{"formula": "Cs4HFCl2", "sg": "Cmmm", "xc": "PBE0@PBE", "calculated Eg [eV]": 5.19}
{"formula": "SnSi11", "sg": "Cm", "case": "-2.25% [001] uniaxial strain", "xc": "WC", "calculated Eg [eV]": 0.24}
{"formula": "Ag2HOI", "sg": "Pnma", "xc": "B3LYP", "calculated Eg [eV]": 2.89}
{"formula": "cubic BaTiO3", "sg": "Pm-3m", "xc": "HSE06", "calculated Eg [eV]": 3.13, "measured": "band gap 3.41 eV (thermal gap from high-temperature equilibrium conductivity (above 600 C), conductivity minimum vs PO2)"}
{"formula": "HfTiBr5Cl3", "sg": "P1", "case": "+3% (001) biaxial strain", "xc": "HSEsol", "calculated Eg [eV]": 2.72}
{"formula": "SnReSe4", "sg": "P-6m2", "xc": "PBEsol", "calculated Eg [eV]": 0.00}
{"formula": "NaBiS2", "sg": "R-3m", "case": "ε_biax = +1.6% in the (0001) plane, all other strains zero", "xc": "HSE06@PBE", "calculated Eg [eV]": 2.02, "measured": "NaBiS2 (alloy, Fm-3m): band gap 1.4 eV (nanostructure, optical absorption)"}
{"formula": "hcp Al", "case": "-1% (0001) biaxial strain", "xc": "r2SCAN", "calculated Eg [eV]": 0.00, "measured": "unstrained Al (phase not stated): band gap 0 eV (a metal, no gap)"}
{"formula": "CaMgTi2O6", "sg": "Imm2", "xc": "LDA", "calculated Eg [eV]": 2.36}
{"formula": "c-BP", "case": "-1.2% (110) biaxial strain", "xc": "GFN1-xTB (tight binding)", "calculated Eg [eV]": 1.95, "measured": "unstrained BP (F-43m): band gap 2.1 eV"}
{"formula": "ZrTi3O8", "sg": "Cm", "case": "+0.8% (100) biaxial strain", "xc": "LDA", "calculated Eg [eV]": 2.81}
{"formula": "Mo4Se3Te5", "sg": "Pm", "case": "-2% (001) biaxial strain", "xc": "HSE06@PBE", "calculated Eg [eV]": 1.16}
{"formula": "CdInAlO4", "case": "2D slab", "xc": "HSE06@PBE", "calculated Eg [eV]": 1.65}
{"formula": "MgZnSe2", "sg": "P63mc", "case": "at 2 GPa", "xc": "HSE06@PBE", "calculated Eg [eV]": 2.93}
{"formula": "LuBiAl2O6", "sg": "R3", "case": "+1.2% (0001) biaxial strain", "xc": "HSE06@PBE", "calculated Eg [eV]": 4.11}
{"formula": "Li2NbOsO6", "sg": "R3", "case": "-2.4% (0001) biaxial strain", "xc": "r2SCAN", "calculated Eg [eV]": 0.27}